| Crystal | Symmetry | Case | Method | Remark | Result | experimental value |
|---|---|---|---|---|---|---|
| double perovskite NbYBa2O6 | - | - | r²SCAN0 | - | computed lowest direct band-gap energy E_dir 5.629 eV | band gap 3.8 eV (powder, diffuse reflectance) |
| 2H-PbI2 | P-3m1 | +1.5% biaxial strain in the (0001) plane | rev-vdW-DF2 | without LO-TO splitting | top zone-centre optical mode 107 cm-1 | PbI2 (layered hexagonal, P-3m1): highest zone-centre phonon 94.1 cm⁻¹ (film, 300 K, Raman) |
| NiSi2 | Fm-3m | -1% uniaxial strain along [110] | GFN1-xTB (tight binding) | - | wavenumber of the lowest-lying optical phonon at the Brillouin zone centre (negative if imaginary) 140.8 cm-1 | - |
| NiAgO2 | P-4m2, #115 | - | PBEsol | - | crystal density 7.135 g cm⁻³; average nearest-neighbor distance 1.961 Å; cell parameter a 2.898 Å; unit-cell edge length c 11.01 Å; mean distance d_avg of the 4 nearest atoms from the Ag site 2.129 Å | - |
| NiLi8Sb3 | P6_3/mcm, #193 | - | PBE | - | atomic volume 17.5 Å³/atom | - |
| BAlSb2 | R3m | - | PET-OMAD-S (machine-learned potential) | - | ΔE_f 0.31 eV per atom | - |
| ordered In0.5Ga0.5Se | P6_3mc, #186 | - | PBE+D3(BJ) | without LO-TO splitting | top zone-centre optical mode 270 cm-1 | - |
| Zn2MnO3 | Cm, #8 | - | PBEsol | - | crystal density 5.353 g cm⁻³; average nearest-neighbor distance 1.977 Å; cell parameter a 5.641 Å; lattice parameter b 9.750 Å; unit-cell edge length c 3.201 Å; angle β between the conventional lattice vectors a and c 124.6 deg | - |